Calculated properties

Task: estimate the r²SCAN result for Ti4BN2 (Cmcm).
Answer: heat of formation -1.44 eV/atom

Task: estimate the r²SCAN result for La2B3Br (P-6m2).
Answer: heat of formation -0.96 eV/atom

Q: What does r2SCAN+rVV10 give for RbSmMgS3 (P21/m)?
A: The heat of formation is -1.92 eV/atom.

Q: What does r2SCAN+rVV10 give for Mn2NbS6 (C2/m)?
A: The heat of formation is -0.89 eV/atom.

Task: estimate the r²SCAN result for MnGa4 (Im-3m).
Answer: heat of formation -0.14 eV/atom

Task: estimate the r2SCAN+rVV10 result for ErSeI (Pmmn).
Answer: heat of formation -1.94 eV/atom

Q: What does r2SCAN+U give for Sr2GdMoO6 (P21/c)?
A: The heat of formation is -3.03 eV/atom.

Q: What does r2SCAN+rVV10 give for BaGa2Se2S2 (Cccm)?
A: The heat of formation is -1.33 eV/atom.

Q: What does r²SCAN give for rhombohedral NdOF (R-3m)?
A: The heat of formation is -4.09 eV/atom.
When NdOF (R-3m) is measured, the formation enthalpy is -1202 kJ/mol (powder, 298 K, oxide melt drop solution calorimetry).

Q: What does r2SCAN+rVV10 give for BaTm2S4 (Pnma)?
A: The heat of formation is -2.52 eV/atom.

Task: estimate the r²SCAN result for InNbO4 (C2/m).
Answer: heat of formation -2.46 eV/atom

Q: What does r²SCAN give for PbCl2-type ThS2 (Pnma)?
A: The heat of formation is -2.30 eV/atom.
As measured, ThS2 (Pnma) has a formation enthalpy of -626.3 kJ/mol, or -2.164 eV/atom (298 K).

Q: What does r²SCAN give for CaLaAgF6 (P3)?
A: The heat of formation is -3.66 eV/atom.

Q: What does r2SCAN+U give for ZnNi3O7 (R-3)?
A: The heat of formation is -0.89 eV/atom.

Q: What does r2SCAN+rVV10 give for ZnMnGa4Se8 (P-4)?
A: The heat of formation is -0.77 eV/atom.

Q: What does r2SCAN+U give for FePO4 (Pna21)?
A: The heat of formation is -2.17 eV/atom.
Measurements on FePO4 (phase not stated) find a formation enthalpy of -299.6 kcal/mol (298 K).

Q: What does r²SCAN give for SrCaGaGeN (P2_1/m)?
A: The heat of formation is -0.84 eV/atom.

Task: estimate the r2SCAN+rVV10 result for Sr3TeS2 (P-3m1).
Answer: heat of formation -2.30 eV/atom

Q: What does r²SCAN give for Sr2Ag2ZrS5 (C2/m)?
A: The heat of formation is -1.56 eV/atom.

Q: What does r2SCAN+rVV10 give for ZrSeS2 (P21/m)?
A: The heat of formation is -1.33 eV/atom.

Task: estimate the r²SCAN result for IrAsS (Pca21).
Answer: heat of formation -0.70 eV/atom

Q: What does r2SCAN+rVV10 give for TaCl4 (C2/m)?
A: The heat of formation is -1.63 eV/atom.
When it is measured, the formation enthalpy is -705 kJ/mol (monoclinic, 298 K).

Q: What does r2SCAN+rVV10 give for InSbTe3 (P21/m)?
A: The heat of formation is -0.26 eV/atom.

Task: estimate the r2SCAN+rVV10 result for BiS (Cm).
Answer: heat of formation -0.26 eV/atom